* AgInSnS4 in I-4: DFT-PBEsol stiffness matrix element C13 23.80 GPa, stiffness matrix element C33 44.52 GPa, stiffness matrix element C44 21.96 GPa, VRH Poisson's ratio 0.270, polycrystalline P-wave velocity 3.302 km/s, transverse elastic wave velocity in the polycrystal 1.853 km/s
* RbNaIn2Br4 in P2/m: MACE-MPA-0 (machine-learned potential) bulk modulus B0 17 GPa
* Ba2IrO6 in Fm-3m: DFT-r2SCAN N(E) within ~0.2 eV of EF 0.645 states/eV per atom
* PtSe2 in R-3m: r2SCAN+D3(BJ) V/N 22.5 Å³ per atom; vs experiment: PtSe2 (P-3m1): volume = 20.18 Å³/atom (diffraction)